Task: estimate the r²SCAN result for beta-NaGaO2 (evaluated at temperature T = 300 K).
Answer: lattice thermal conductivity 9.4 W/(m K), isotopically pure lattice thermal conductivity 9.5 W/(m K), lattice thermal conductivity in 100 nm grains 6.0 W/(m K), lattice thermal diffusivity 3.8 mm²/s, isochoric heat capacity 2.48 MJ/(m³ K) and heat capacity weighted anharmonic linewidth percent of frequency 1.8

Q: What does r²SCAN+U give for FeBO3 (Pnma, no. 62) (evaluated at temperature T = 300 K)?
A: The lattice thermal conductivity (a) is 12 W/(m K), the lattice thermal conductivity (b) is 11 W/(m K) and the lattice thermal conductivity (c) is 10 W/(m K).

Task: estimate the r²SCAN result for Zn2MnSe3 (Cc, no. 9) (evaluated at temperature T = 300 K).
Answer: cubic forces at classical thermal displacements percent of harmonic 22 and four phonon percent of heat carrying phonons scattering 16

Task: estimate the r²SCAN result for Li4Be3(PO4)3Cl sodalite.
Answer: mean on site force constant (Li) 61 N/m, mean on site force constant (Be) 270 N/m, mean on site force constant (P) 1075 N/m, mean on site force constant (O) 388 N/m and mean on site force constant (Cl) 45 N/m

Q: What does r²SCAN give for YCoB2 (Pnma, no. 62)?
A: The rms displacement along one axis at 0 K (Y) is 0.034 Å, the rms displacement along one axis at 0 K (Co) is 0.039 Å and the rms displacement along one axis at 0 K (B) is 0.056 Å.

Q: What does r²SCAN give for MgRuIrO6 (P-31c, no. 163) (evaluated at temperature T = 600 K) (remark: metallic, and in good metals electrons carry most of the heat; the lattice part leaves out scattering by electrons, so may be too high)?
A: The lattice thermal conductivity is 8.3 W/(m K), the isotopically pure lattice thermal conductivity is 8.4 W/(m K), the lattice thermal conductivity in 100 nm grains is 5.4 W/(m K), the lattice thermal diffusivity is 2.2 mm²/s, the isochoric heat capacity is 3.76 MJ/(m³ K) and the heat capacity weighted anharmonic linewidth percent of frequency is 2.1.

Task: estimate the r²SCAN result for Mg3WN4 (Pmn2_1, no. 31).
Answer: largest longitudinal e 1.32 C/m², largest longitudinal d 14.3 pC/N, largest shear d 15.9 pC/N, size of hydrostatic d 3.4 pC/N, largest longitudinal g 127 mV m/N and largest thickness coupling k2 10.9 %

Task: estimate the r²SCAN result for Ta2Ir2InSb (I-42d, no. 122) (evaluated at temperature T = 600 K).
Answer: lattice thermal conductivity (a) 8.1 W/(m K), lattice thermal conductivity (b) 8.1 W/(m K) and lattice thermal conductivity (c) 7.3 W/(m K)

Task: estimate the r²SCAN+rVV10 and r²SCAN result for ZnBeTe2 (R3m).
Answer: largest longitudinal e 0.16 C/m², largest longitudinal d 2.0 pC/N, largest shear d 3.6 pC/N, size of hydrostatic d 0.1 pC/N, largest longitudinal g 23.6 mV m/N and largest thickness coupling k2 0.3 %

Task: estimate the r²SCAN result for SrB2C2 (I4/mcm, no. 140).
Answer: mean longitudinal polar phonon 71 meV

Q: What does r²SCAN+rVV10 and r²SCAN give for Ga2Te5 (Cmc2_1, no. 36)?
A: The largest longitudinal e is 0.96 C/m², the largest longitudinal d is 66.7 pC/N, the largest shear d is 171 pC/N, the size of hydrostatic d is 4.4 pC/N, the largest longitudinal g is 123 mV m/N and the largest thickness coupling k2 is 5.1 %.

Task: estimate the r²SCAN result for Ba2Y3Si2O8F5 (Pba2, no. 32) (remark: signs depend on the cell's orientation).
Answer: piezoelectric stress coefficient (e15) 0.26 C/m², piezoelectric stress coefficient (e24) 0.16 C/m², piezoelectric stress coefficient (e31) 0.07 C/m², piezoelectric stress coefficient (e32) -0.30 C/m² and piezoelectric stress coefficient (e33) 0.61 C/m²

Task: estimate the r²SCAN result for LaSiBO5 (P31).
Answer: largest longitudinal e 0.37 C/m², largest longitudinal d 3.6 pC/N, largest shear d 6.2 pC/N, size of hydrostatic d 2.0 pC/N, largest longitudinal g 33.6 mV m/N and largest thickness coupling k2 0.6 %

Q: What does r²SCAN+SOC give for holes in CsDyS2 (R-3m)?
A: The Seebeck coefficient at 600 K (doping 1e+18 per cm³) is 664 μV/K, the Seebeck coefficient at 600 K (doping 1e+19 per cm³) is 467 μV/K, the Seebeck coefficient at 600 K (doping 1e+20 per cm³) is 279 μV/K and the Seebeck coefficient at 600 K (doping 1e+21 per cm³) is 138 μV/K.

Task: estimate the r²SCAN+SOC result for MoCoB (Pnma, no. 62) (remark: The undoped crystal's own electrons and holes change the coefficient by 10 μV/K or more up to 10²¹ per cm³ at 300 K, up to 10²¹ at 600 K and up to 10²¹ at 900 K, and the second set's often at heavier doping and lower temperature too. Those values hang on the overlap, and on giving electrons and holes the same relaxation time. r2SCAN can close a real gap. HSE06 gives these bands no gap).
Answer: undoped carriers of each sign (300 K) 1.2e+21 per cm³, undoped carriers of each sign (600 K) 1.6e+21 per cm³ and undoped carriers of each sign (900 K) 2.2e+21 per cm³

Task: estimate the HSE06+SOC result for electron carriers in TiFe (Pm-3m, no. 221).
Answer: Seebeck coefficient at 600 K (doping 1e+18 per cm³) 5 μV/K, Seebeck coefficient at 600 K (doping 1e+19 per cm³) 5 μV/K, Seebeck coefficient at 600 K (doping 1e+20 per cm³) 5 μV/K and Seebeck coefficient at 600 K (doping 1e+21 per cm³) 4 μV/K

Task: estimate the r²SCAN+SOC result for holes in O3-NaScO2 (R-3m).
Answer: Seebeck coefficient at 900 K (doping 1e+18 per cm³) 861 μV/K, Seebeck coefficient at 900 K (doping 1e+19 per cm³) 663 μV/K, Seebeck coefficient at 900 K (doping 1e+20 per cm³) 465 μV/K and Seebeck coefficient at 900 K (doping 1e+21 per cm³) 271 μV/K

Task: estimate the r²SCAN result for Cs2LiGaF6 (P-3m1, no. 164).
Answer: highest phonon frequency 575 cm-1, highest longitudinal phonon frequency at gamma 573 cm-1, mean phonon frequency 238 cm-1, Debye temperature of the mean phonon frequency 456 K, widest phonon gap 44 cm-1 and zero point energy 44.2 meV/atom

Task: estimate the r²SCAN+U result for MnSeO4 (Pnma, no. 62).
Answer: volume 13.6 Å³/atom
Experimentally, it has a volume of 13.39 Å³/atom (diffraction).

Task: estimate the r²SCAN result for BaAsF5 (Pbcm, no. 57).
Answer: volume 16.9 Å³/atom

Task: estimate the r²SCAN result for CaMg3O4 (Cmmm, no. 65) (evaluated at temperature T = 300 K).
Answer: median free path (heat carriers) 29 nm, median speed (heat carriers) 5.2 km/s and median lifetime (heat carriers) 4.7 ps

Q: What does r²SCAN+SOC give for holes in GeAs4Se8 (F-43m) (remark: The undoped crystal's own electrons and holes change the coefficient by 10 μV/K or more up to 10¹⁸ per cm³ at 600 K and up to 10¹⁹ at 900 K, and the second set's often at heavier doping and lower temperature too. Those values, of which some even have their sign reversed, hang on the gap, and on giving electrons and holes the same relaxation time. r2SCAN usually makes a gap too narrow. HSE06 gives these bands a gap of 0.85 eV)?
A: The Seebeck coefficient at 900 K (doping 1e+18 per cm³) is -135 μV/K, the Seebeck coefficient at 900 K (doping 1e+19 per cm³) is 160 μV/K, the Seebeck coefficient at 900 K (doping 1e+20 per cm³) is 324 μV/K and the Seebeck coefficient at 900 K (doping 1e+21 per cm³) is 145 μV/K.

Task: estimate the r²SCAN+SOC result for Ca2ZnAsN (P2_1/m, no. 11) (remark: The undoped crystal's own electrons and holes change the coefficient by 10 μV/K or more up to 10¹⁸ per cm³ at 900 K, and the second set's often at heavier doping and lower temperature too. Those values hang on the gap, and on giving electrons and holes the same relaxation time. r2SCAN usually makes a gap too narrow. HSE06 gives these bands a gap of 1.45 eV).
Answer: undoped Seebeck coefficient (600 K) 505 μV/K and undoped Seebeck coefficient (900 K) 364 μV/K

Q: What does r²SCAN give for BaCuSn2 (Cmcm, no. 63)?
A: The plasma energy (a) is 4.7 eV, the plasma energy (b) is 2.6 eV and the plasma energy (c) is 4.9 eV.